First-principles data

Task: estimate the HSE06 hybrid DFT result for the (11-20) surface of IrRhCoCu (P3m1) (5.3 Å film).
Answer: net spin moment 0.99 μB per atom

Q: What does PBEsol+SOC give for YNpSb₂ (P4/mmm)?
A: The net spin moment is 0.87 μB per atom.

Task: estimate the PBEsol+SOC result for HoNi₂Ge₂ (I4/mmm) (remark: not the ground state).
Answer: net spin moment 0.71 μB per atom

Q: What does r2SCAN meta-GGA give for CuMnGaSeS₂ (P1) (remark: not the ground state)?
A: The net spin moment is 0.83 μB per atom.

Task: estimate the DFT (PBEsol) result for the (100) surface of HoFe2B2 (I4/mmm) (3.6 Å film).
Answer: net spin moment 1.45 μB per atom

Task: estimate the PBEsol+SOC result for TlCrOsO₆ (P312).
Answer: net spin moment 0.30 μB per atom

Task: estimate the r2SCAN meta-GGA result for a thin film exposing the (112̄0) face of Ti₂SnN (about 8 Å thick (on the ordered crystal's own axes), with Si for the outermost Sn).
Answer: net spin moment 0.09 μB per atom

Task: estimate the HISS result for Co₃Pd (P6₃/mmc) (remark: doubtful: the cells may be in different spin or electronic states, so their differences needn't come from the stated change).
Answer: net spin moment 1.52 μB per atom

Task: estimate the HISS result for WCo₄Al (P3̄m1).
Answer: net spin moment 1.30 μB per atom

Q: What does BEEF-vdW give for the (100) surface of UNi2As2 (P4/nmm) (8.3 Å film)?
A: The net spin moment is 0.46 μB per atom.

Q: What does BEEF-vdW give for a thin film exposing the (100) face of VRh₈ (about 8 Å thick ({110} on the underlying cubic axes), with Ni for the outermost Rh)?
A: The net spin moment is 0.18 μB per atom.

Task: estimate the r²SCAN+rVV10 result for the (1 0 0) facet of orthorhombic YNiO₃ (8.2 Å film).
Answer: net spin moment 0.20 μB per atom

Task: estimate the HSEsol result for the (1 0 0) facet of EuRh₂Ge₂ (I4/mmm) (4.1 Å film).
Answer: net spin moment 1.41 μB per atom

Q: What does HSE06 hybrid DFT give for the (1 1 0) facet of FePt₅ (P4/mmm) (3.9 Å film)?
A: The net spin moment is 0.87 μB per atom.

Q: What does HSE12s give for the (1 1 0) facet of MnFe₃Ni₂ (P4mm) (8.0 Å film)?
A: The net spin moment is 2.63 μB per atom.

Task: estimate the r2SCAN meta-GGA result for the (1 1 0) facet of Co₃In₂O₈ (C2/m) (14.8 Å film).
Answer: net spin moment 0.18 μB per atom

Task: estimate the r2SCAN meta-GGA result for a thin film exposing the (001) face of Fe₂PdNi₆ (about 7 Å thick (on the ordered crystal's own axes), with Mn for the outermost Ni).
Answer: net spin moment 1.93 μB per atom

Task: estimate the rVV10 result for the (112̄0) facet of UCu₂As₂ (P3̄m1) (6.0 Å film).
Answer: net spin moment 0.40 μB per atom

Q: What does GAM give for BaIrSbO₆ (P312)?
A: The net spin moment is 0.22 μB per atom.

Q: What does HSE06 hybrid DFT give for a thin film exposing the (100) face of FeIr₂Rh (about 8 Å thick ({110} on the underlying tetragonal axes), with Co for the outermost Fe)?
A: The net spin moment is 0.99 μB per atom.

Q: What does r2SCAN meta-GGA give for a thin film exposing the (001) face of MoCoGe (about 14 Å thick (on the ordered crystal's own axes), with Zr for the outermost Mo) (remark: doubtful: the cells may be in different spin or electronic states, so their differences needn't come from the stated change)?
A: The net spin moment is 0.31 μB per atom.

Task: estimate the r2SCAN meta-GGA result for the (1 0 0) facet of MnCoZn₂ (I4/mmm) (7.3 Å film).
Answer: net spin moment 1.33 μB per atom

Q: What does HSE06 hybrid DFT give for VPt₃ (P6₃/mmc)?
A: The net spin moment is 0.27 μB per atom.
Measurements on VPt3 (Pm-3m) find a saturation moment per atom of 0.025 μB (4.2 K, high-field magnetization to 150 kOe).

Task: estimate the rVV10 result for a freestanding sheet of MoTlOI₄ (C2) (1 layer) (remark: not the ground state).
Answer: net spin moment 0.14 μB per atom

Task: estimate the r2SCAN meta-GGA result for the (0 0 1) facet of Ti₅Co₆Zn (Immm) (18.6 Å film) (remark: doubtful).
Answer: net spin moment 0.25 μB per atom

Task: estimate the DFT (PBEsol) result for Ba₃LaRuZnO₈ (Amm2).
Answer: net spin moment 0.21 μB per atom

Q: What does r2SCAN meta-GGA give for the (110) surface of half-Heusler ErAuSn (F-43m) (4.7 Å film)?
A: The net spin moment is 0.95 μB per atom.

Task: estimate the HSE06 hybrid DFT result for BaCa₃Sr₂Fe₂O₁₂ (P4̄) (remark: doubtful).
Answer: net spin moment 0.40 μB per atom

Q: What does HSE06 hybrid DFT give for Mn₂In₃ (P4/m) (remark: not the ground state)?
A: The net spin moment is 1.72 μB per atom.

Task: estimate the DFT (PBEsol) result for a (001) film of Ti5Ru6As (about 13 Å thick (on the ordered crystal's own axes), with Mn for the outermost Ti).
Answer: net spin moment 0.65 μB per atom

Q: What does r2SCAN meta-GGA give for a (111) film of Ti6Al2C (about 14 Å thick (on the ordered crystal's own axes), with In for the outermost Al)?
A: The net spin moment is 0.45 μB per atom.

Q: What does HISS give for the (1 0 0) facet of GdRu₄Sn₆ (I4̄2m) (10.2 Å film)?
A: The net spin moment is 0.86 μB per atom.